Q: What does DFT-HSE06 give for rhombohedral Na$_2$SiB$_3$ (space group R$\bar{3}$m)?
A: The theoretical band gap is 1.6 eV.

Task: estimate the DFT-PBEsol result for trigonal CaMg$_3$Pt$_2$Ga$_2$ (space group P3m1).
Answer: bulk modulus 68 GPa

Task: estimate the OFR2 result for L10 NiPt (space group P4/mmm).
Answer: largest atomic moment 0.77 μB, magnetisation 0.48 T, size of the spin polarisation at Fermi level 57 % and lead of parallel spins over the best other order 31 meV per magnetic atom
In the lab, Ni0.5Pt0.5 (alloy, Fm-3m) shows an ordered moment of 0.28 μB (for Ni, magnetic diffuse neutron scattering). In the lab, NiPt (disordered, Fm-3m) shows a saturation moment per atom of 0.25 μB (disordered, vibrating sample magnetometer).

Task: estimate the r2SCAN+rVV10 result for the (103) facet of tetragonal Li$_3$In$_2$AlTe$_6$ (space group I$\bar{4}$2d).
Answer: surface energy 0.5 J/m2

Task: estimate the DFT-r2SCAN result for monoclinic NaCaZrNbO$_6$ (space group P2$_1$).
Answer: energy of formation -3.2 eV/atom

Task: estimate the r2SCAN+rVV10 result for MgCuGaSn3As6 (space group P21).
Answer: density 5.21 g/cm³, energy above competing phases 104 meV/atom, cohesive energy 3.29 eV/atom and states at Fermi level 0.14 per eV per atom

Task: estimate the DFT-r2SCAN result for the (331) surface of La2FePd6 (space group Fm-3m).
Answer: work function 3.8 eV

Q: What does DFT-r2SCAN give for orthorhombic Ga(OH)$_2$F (space group P2$_1$2$_1$2$_1$)?
A: The electrons' distance to the next band at their edge is 2.65 eV, the holes' least distance to the next band, among the states near their edge is 0.00 eV, the hole mass in the lightest direction is 2.99 mₑ, the hole mass in the heaviest direction is 10.04 mₑ, the distance from the holes' edge to the other spin's is 0.00 eV and the holes' distance to the next band at their edge is 0.06 eV.

Q: What does DFT-r2SCAN give for the (301) facet of tetragonal Pt$_8$Be (space group I4/mmm)?
A: The work function is 5.6 eV.

Task: estimate the DFT-r2SCAN result for trigonal KCo$_4$Si$_8$ (space group P$\bar{3}$m1).
Answer: bulk modulus 104 GPa

Q: What does DFT-r2SCAN give for trigonal K$_2$Pd$_6$B$_3$ (space group P$\bar{3}$)?
A: The net moment is 0.0 μB/atom.

Q: What does DFT-r2SCAN give for orthorhombic CuBi (space group Pmma)?
A: The density is 10.05 g/cm³, the energy above competing phases is 85 meV/atom, the cohesive energy is 3.00 eV/atom and the states at Fermi level is 0.29 per eV per atom.

Q: What does DFT-r2SCAN give for the (001) facet of tetragonal La$_4$AgCu$_3$O$_4$Se$_4$ (space group P$\bar{4}$2m)?
A: The surface energy is 0.8 J/m2.

Q: What does DFT-r2SCAN give for rhombohedral scandium(III) telluride (space group R$\bar{3}$m)?
A: The shear modulus is 15 GPa and the Young's modulus is 36 GPa.

Q: What does DFT-r2SCAN give for Sc2MoO6 (space group P321)?
A: The volume is 12 Å³/atom.

Task: estimate the DFT-HSE06 result for orthorhombic gallium arsenate (space group Cmcm).
Answer: theoretical band gap 4.0 eV

Task: estimate the r2SCAN+rVV10 result for the (001) facet of orthorhombic palladium tetrafluoride (space group Fdd2) (remark: may be polar).
Answer: surface energy 0.7 J/m2

Q: What does DFT-r2SCAN give for the (101) facet of tetragonal Li$_2$NiZnSb$_2$ (space group I$\bar{4}$2d) (remark: on the first side of (101), with the saddle 0.46 eV below the gas)?
A: The barrier to splitting gaseous H2 in r2SCAN is 0 eV.

Q: What does DFT-r2SCAN give for the (100) surface of Sr3AsI3 (space group I4132)?
A: The surface energy is 0.3 J/m2.

Q: What does DFT-r2SCAN give for cubic LiFeIr$_2$ (space group Fm$\bar{3}$m)?
A: The shear modulus is 105 GPa and the Young's modulus is 271 GPa.

Q: What does DFT-r2SCAN give for rhombohedral CsSc$_2$ThAsTe$_3$ (space group R3m) (temperature: 1300, phases: crystal)?
A: The volume of the crystal at 1300 K, by ab initio dynamics is 32.93 Å³ per atom.

Task: estimate the r2SCAN with independent particles and HSE06's gap, at long wavelengths result for orthorhombic Ca$_2$BN$_2$H (space group Pnma) (gap: HSE06, wavelength: 589, thickness: 500).
Answer: long-wave refractive index by independent particles 1.94 and long-wave birefringence by independent particles 0.187

Q: What does DFT-r2SCAN give for orthorhombic La$_2$Ru$_3$Ge$_5$ (space group Ibam)?
A: The density is 8.40 g/cm³, the energy above competing phases is 14 meV/atom, the cohesive energy is 5.30 eV/atom and the states at Fermi level is 0.18 per eV per atom.

Task: estimate the DFT-r2SCAN result for the (0001) surface of Mo8Pd4CN5 (space group P-6m2).
Answer: surface energy 1.4 J/m2

Task: estimate the DFT-r2SCAN result for rhombohedral Ni$_8$IrAl$_8$Si$_2$ (space group R3m).
Answer: energy of formation -0.6 eV/atom

Task: estimate the DFT-r2SCAN result for monoclinic Hf$_3$Ti$_3$N$_5$ (space group C2/m).
Answer: volume 12 Å³/atom

Q: What does DFT-r2SCAN give for tetragonal KPt$_4$Si$_4$ (space group I422)?
A: The energy of formation is -0.6 eV/atom.

Q: What does DFT-r2SCAN give for AgCuF3 (space group Pnma)?
A: The largest atomic moment is 0.74 μB, the magnetisation is 0.00 T and the lead of parallel spins over the best other order is -33 meV per magnetic atom.

Q: What does DFT-r2SCAN give for triclinic H$_3$P$_7$O$_9$ (space group P1)?
A: The theoretical band gap is 4.2 eV.

Q: What does TASK give for Li3Ta8Ir8Al3Sn5 (space group Cm)?
A: The theoretical band gap is 1.1 eV.

Q: What does DFT-r2SCAN give for Mg2PdO4 (space group Imma)?
A: The electronic permittivity by r2SCAN is 4.92.

Task: estimate the DFT-PBEsol result for the (10$\bar{1}$) facet of monoclinic Os$_2$Si$_2$TeSe (space group P2$_1$).
Answer: surface energy 1.5 J/m2